First-principles data

BaY4Ca in P4/mmm by SevenNet-0 (machine-learned potential) -> Hill-averaged shear modulus G_H 6.85 GPa, Hill-averaged Young's modulus 18.88 GPa, C11 35.81 GPa, C12 19.79 GPa, C13 21.13 GPa, C33 36.74 GPa
Sr2Zn2Al in Immm by MACE-MPA-0 (machine-learned potential) -> Hill-averaged shear modulus G_H 19.93 GPa, Hill-averaged Young's modulus 50.09 GPa, Poisson's ratio (Voigt–Reuss–Hill average) 0.257, v_L (polycrystal) 3.853 km s⁻¹, transverse elastic wave velocity in the polycrystal 2.204 km s⁻¹, Debye temperature (elastic) 243.2 K
MnAl2Pd9 in P-3m1 by MACE-MPA-0 (machine-learned potential) -> Hill-averaged shear modulus G_H 53.35 GPa, Hill-averaged Young's modulus 142.8 GPa, largest normal-mode wavenumber at the simulation cell's Brillouin-zone center 218.8 cm^-1, Poisson's ratio (Voigt–Reuss–Hill average) 0.339, v_L (polycrystal) 4.736 km s⁻¹, transverse elastic wave velocity in the polycrystal 2.338 km s⁻¹
Cs4BiAsSb4 in Fmm2 by PET-MAD-S 1.6 (machine-learned potential) -> Hill-averaged shear modulus G_H 4.55 GPa, Hill-averaged Young's modulus 11.63 GPa, Poisson's ratio (Voigt–Reuss–Hill average) 0.279, v_L (polycrystal) 1.834 km s⁻¹, transverse elastic wave velocity in the polycrystal 1.015 km s⁻¹, Debye temperature (elastic) 91.98 K
MgCdZn3O5 in R3m by MACE-MPA-0+D3(BJ) (machine-learned potential) -> Hill-averaged shear modulus G_H 33.15 GPa, Hill-averaged Young's modulus 91.13 GPa, C11 178.0 GPa, C12 91.37 GPa, C13 85.70 GPa, C33 209.3 GPa
ilmenite-type MgGeO3 in R-3 by r²SCAN -> Hill-averaged shear modulus G_H 110.3 GPa, Hill-averaged Young's modulus 277.4 GPa, C11 386.9 GPa, C12 144.8 GPa, C13 89.02 GPa, C33 318.5 GPa
TaNbCu3Al3 in P4mm by PET-OMAD-S (machine-learned potential) -> Hill-averaged shear modulus G_H 63.70 GPa, Hill-averaged Young's modulus 165.5 GPa, C11 197.7 GPa, C12 118.3 GPa, C13 98.85 GPa, C33 206.0 GPa
CaSrSb in I4/mmm by PET-OMAD-S (machine-learned potential) -> Hill-averaged shear modulus G_H 21.82 GPa, Hill-averaged Young's modulus 52.56 GPa, C11 51.20 GPa, C12 9.85 GPa, C13 17.14 GPa, C33 87.25 GPa
MgAuAgIn in F-43m by MACE-MPA-0 (machine-learned potential) -> Hill-averaged shear modulus G_H 12.39 GPa, Hill-averaged Young's modulus 35.08 GPa, C11 72.65 GPa, C12 68.40 GPa, C44 31.82 GPa, Poisson's ratio (Voigt–Reuss–Hill average) 0.416
Cr2Ru5Ir in I4/mmm by PET-OMat-S (machine-learned potential) (remark: not the ground state) -> Hill-averaged shear modulus G_H 145.9 GPa, Hill-averaged Young's modulus 368.5 GPa, largest normal-mode wavenumber at the simulation cell's Brillouin-zone center 230.5 cm^-1, Poisson's ratio (Voigt–Reuss–Hill average) 0.263, v_L (polycrystal) 6.054 km s⁻¹, transverse elastic wave velocity in the polycrystal 3.434 km s⁻¹
Zn2SnGeBi4 in I-4 by SevenNet-l3i5 (machine-learned potential) -> Hill-averaged shear modulus G_H 3.95 GPa, Hill-averaged Young's modulus 11.42 GPa, C11 40.38 GPa, C12 32.50 GPa, C13 33.33 GPa, C33 44.00 GPa
Ba2Zn2SiGe in P-6m2 by MACE-MPA-0 (machine-learned potential) -> Hill-averaged shear modulus G_H 24.72 GPa, Hill-averaged Young's modulus 62.15 GPa, C11 85.66 GPa, C12 28.68 GPa, C13 25.31 GPa, C33 60.28 GPa
Cd2YSbO6 in R3 by MACE-MPA-0 (machine-learned potential) -> Hill-averaged shear modulus G_H 59.00 GPa, Hill-averaged Young's modulus 155.1 GPa, C11 247.7 GPa, C12 121.7 GPa, C13 96.85 GPa, C33 165.6 GPa
orthorhombic PbBr2 by PBEsol -> Hill-averaged shear modulus G_H 7.38 GPa, Hill-averaged Young's modulus 19.97 GPa, Poisson's ratio (Voigt–Reuss–Hill average) 0.353, v_L (polycrystal) 2.184 km s⁻¹, transverse elastic wave velocity in the polycrystal 1.040 km s⁻¹
Ti2MoAu in P4/mmm by PET-OMAD-S (machine-learned potential) -> Hill-averaged shear modulus G_H 50.46 GPa, Hill-averaged Young's modulus 136.8 GPa, C11 219.5 GPa, C12 148.3 GPa, C13 111.9 GPa, C33 240.5 GPa
MgHg2Zn4O7 in R3m by MACE-MPA-0 (machine-learned potential) -> Hill-averaged shear modulus G_H 28.56 GPa, Hill-averaged Young's modulus 78.46 GPa, C11 148.9 GPa, C12 75.04 GPa, C13 72.10 GPa, C33 203.6 GPa
TiMoAl2 in Imm2 by MACE-MPA-0 (machine-learned potential) -> Hill-averaged shear modulus G_H 39.90 GPa, Hill-averaged Young's modulus 109.5 GPa, Poisson's ratio (Voigt–Reuss–Hill average) 0.372, v_L (polycrystal) 6.086 km s⁻¹, transverse elastic wave velocity in the polycrystal 2.748 km s⁻¹, Debye temperature (elastic) 369.7 K
LiYTe2 in P4/mmm by PET-MAD-S 1.6 (machine-learned potential) -> Hill-averaged shear modulus G_H 27.61 GPa, Hill-averaged Young's modulus 68.66 GPa, C11 75.35 GPa, C12 32.11 GPa, C13 15.94 GPa, C33 127.1 GPa
Zr4C2SbTe in P-6m2 by PBEsol -> Hill-averaged shear modulus G_H 76.37 GPa, Hill-averaged Young's modulus 195.4 GPa, C11 214.4 GPa, C12 114.2 GPa, C13 103.7 GPa, C33 261.4 GPa
NbOsAs in F-43m by PBEsol -> Hill-averaged shear modulus G_H 73.54 GPa, Hill-averaged Young's modulus 197.7 GPa, C11 290.7 GPa, C12 172.5 GPa, C44 85.09 GPa
Te2O2I7Br in P1 by r²SCAN+rVV10 -> Hill-averaged shear modulus G_H 5.32 GPa, Hill-averaged Young's modulus 13.69 GPa, Poisson's ratio (Voigt–Reuss–Hill average) 0.287
Al3As3Si3SeS2 in P31m by PET-OMat-S+D3(BJ) (machine-learned potential) -> Hill-averaged shear modulus G_H 24.84 GPa, Hill-averaged Young's modulus 60.86 GPa, largest normal-mode wavenumber at the simulation cell's Brillouin-zone center 501.0 cm^-1, enthalpy of mixing ΔH_mix from the P3m1 end members AlAsSiS and AlAsSiSe -1.781 meV per atom, Poisson's ratio (Voigt–Reuss–Hill average) 0.225
MgSc2HfO6 in R3 by SevenNet-0 (machine-learned potential) -> Hill-averaged shear modulus G_H 72.17 GPa, Hill-averaged Young's modulus 187.7 GPa, C11 269.6 GPa, C12 126.1 GPa, C13 100.5 GPa, C33 228.1 GPa
scheelite-type SrMoO4 by PBEsol -> Hill-averaged shear modulus G_H 33.89 GPa, Hill-averaged Young's modulus 87.90 GPa, C11 120.2 GPa, C12 61.97 GPa, C13 46.16 GPa, C33 104.5 GPa [observed: shear modulus = 33 GPa, Young's modulus = 87 GPa, C11 = 115.4 GPa (tetragonal), C12 = 62 GPa (ultrasound velocities), C13 = 44.4 GPa (tetragonal), C33 = 104 GPa (tetragonal, single crystal, 298 K)]